Computed values

Compound & Space group & System & Method & Remark & Result & measured \\
\hline
LiPt2Ru & No. 123 & - & HSE06 & doubtful: it includes the strain energy of another functional's geometry & ΔEf -0.21 eV atom⁻¹ & - \\
Li2KSbSe2S2 & No. 42 & - & DD-PBE0 & - & calculated VBM–CBM gap 3.27 eV & - \\
ZnTe & - & +3% shear strain between [110] and [001] & PBEsol & doubtful & εs 11.5 & unstrained ZnTe (sphalerite, F-43m): static permittivity 9.67 \\
Al2CaS4 & No. 166 & +1.5% shear strain between [1-100] and [0001] & HSE06+D3 & - & calculated VBM–CBM gap 2.78 eV & unstrained Al2CaS4 (Fddd): band gap 4.63 eV (single crystal, 300 K, optical energy gap) \\
GaBAs2 & No. 160 & +0.5% biaxial strain in the (10-10) plane & PBEsol on HSE06 bands + SOC & doubtful: the result may have an error that comes from the set-up or the analysis & orientation-averaged electron mobility at 300 K 263.1 cm²/Vs; average electron mobility in the strained plane at 300 K 289.1 cm²/Vs; cross-plane electron mobility (normal to the strained plane, 300 K) 211.2 cm²/Vs; 300 K hole mobility μp, avg. over crystal directions 824.7 cm²/Vs; μh (strain-plane average, 300 K) 605.6 cm²/Vs; μp normal to the strained plane at 300 K 1263 cm²/Vs & - \\
MoWSe2S2 & No. 1 & - & HLE17 & - & calculated VBM–CBM gap 1.06 eV & MoWSe2S2 (alloy, P63/mmc): optical gap 1.74 eV (nanostructure, UV-Vis absorbance) \\
Mg4As2O & No. 139 & - & MACE-MPA-0 (machine-learned potential) & - & volume per atom 16.7 Å³ per atom & - \\
HgPb3Se2Te2 & No. 166 & - & AM05 & doubtful: it includes the strain energy of another functional's geometry & ΔEf -0.31 eV atom⁻¹ & - \\
In4B2As3Sb3 & No. 156 & on the lattice of Ga4B2As3Sb3 & r2SCAN & - & calculated VBM–CBM gap 0.00 eV & - \\
GaTi2Ge3 & No. 38 & +0.8% biaxial strain in the (001) plane & r2SCAN+SOC & - & density of states N(E) averaged over approximately EF ± 0.2 eV 0.313 states/eV per atom; strain energy per atom 1.896 meV per atom; average in-plane stress (tensile positive) 2.313 GPa & - \\
Mg2SrBa3P4 & No. 8 & - & r2SCAN & - & εs 15.5 & - \\
TiSiC2 & No. 115 & +1% uniaxial strain along [001] & HSE12s & - & calculated VBM–CBM gap 0.97 eV & - \\
CdCa2O3 & No. 71 & - & PBEsol & - & volume per atom 13.3 Å³ per atom & - \\
In2Ni4Ir2BC & No. 139 & - & MACE-MPA-0 (machine-learned potential) & - & volume per atom 12.7 Å³ per atom & - \\
AgCdZr4 & No. 123 & - & HSE06 & - & lowest optical phonon frequency at Γ (imaginary shown as negative) 81.56 cm^-1 & - \\
Al3AsSb2 & No. 119 & +1.5% uniaxial strain along [001] & r2SCAN & - & lowest optical phonon frequency at Γ (imaginary shown as negative) 67.39 cm^-1; direction-averaged lattice contribution to the thermal conductivity at 300 K 42.20 W m⁻¹ K⁻¹; phonon thermal conductivity κph in the plane normal to c at 300 K 46.37 W m⁻¹ K⁻¹; orientation-averaged phonon thermal conductivity at 300 K for isotopically pure material 43.63 W m⁻¹ K⁻¹ & - \\
Cd2Hg2SSeTe2 & Cmm2 & - & TPSS & doubtful: it includes the strain energy of another functional's geometry & mixing energy relative to Cd4SSeTe2 and Hg4SSeTe2 in the P-42m structure 4.126 meV per atom & - \\
AuSn2Sb & C2/m & - & HSE06 & - & density of states N(E) averaged over approximately EF ± 0.4 eV 0.379 states/eV per atom & - \\
ZrMgN2 & No. 62 & - & Hartree-Fock & - & calculated VBM–CBM gap 9.58 eV & - \\
FeSb2 & No. 58 & - & LDA & - & volume per atom 18.7 Å³ per atom & volume 20.32 Å³/atom (diffraction) \\
Sc3C2 & P-3m1 & - & PBEsol & - & density of states N(E) averaged over approximately EF ± 0.2 eV 0.488 states/eV per atom & - \\
SnRhIrMn & No. 47 & - & MACE-MPA-0 (machine-learned potential) & not the ground state; without LO-TO splitting & top zone-centre optical mode 217 cm^-1 & - \\
MgSc3Ag2 & P4/mmm & on the lattice of MgSc3Pd2 & HSE06 & - & calculated VBM–CBM gap 0.00 eV & - \\
MgCaK2As2 & No. 115 & - & PBEsol & doubtful & relative permittivity εr (electronic contribution, averaged over directions) 6.527; direction-averaged lattice contribution to the thermal conductivity at 300 K 1.707 W m⁻¹ K⁻¹; phonon thermal conductivity κph in the plane normal to c at 300 K 1.984 W m⁻¹ K⁻¹; lattice thermal conductivity in the c direction at 300 K 1.155 W m⁻¹ K⁻¹; orientation-averaged phonon thermal conductivity at 300 K for isotopically pure material 1.720 W m⁻¹ K⁻¹; long-wavelength refractive index n∞ averaged over polarisation directions 2.555 & - \\
Sr2SbCl & No. 166 & on the lattice of Sr2AsCl & HSE06 & - & calculated direct band gap 1.432 eV & - \\
SrNb2O6 & C2/m & - & PBEsol & - & bulk modulus 95 GPa & - \\
W2SO5 & No. 99 & +1% biaxial strain in the (110) plane & MACE-MPA-0 (machine-learned potential) & doubtful: it relaxed to a cell whose proportions differ from the given one's by over 8%; without LO-TO splitting & top zone-centre optical mode 1000 cm^-1 & - \\
Ca2Ge & No. 225 & +1.5% biaxial strain in the (001) plane & GLLB-SC & - & calculated VBM–CBM gap 1.45 eV & - \\
L12 Rh3Ti & - & +3% uniaxial strain along [111], other dimensions held & BLYP & - & calculated VBM–CBM gap 0.00 eV & unstrained Rh3Ti (Pm-3m): band gap 0 eV (a metal, no gap) \\
CuInGe & F-43m & on the lattice of LiInGe & r2SCAN & - & density of states N(E) averaged over approximately EF ± 0.2 eV 0.245 states/eV per atom; average vF 9.240 10⁵ m/s & - \\
FeCeGe3 & No. 107 & -2% uniaxial strain along [001] & rSCAN & - & calculated VBM–CBM gap 0.00 eV & unstrained FeCeGe3 (I4mm): band gap 0 eV (a metal, no gap) \\
PtMgLiP & No. 216 & - & r2SCAN & without LO-TO splitting & top zone-centre optical mode 360 cm^-1 & - \\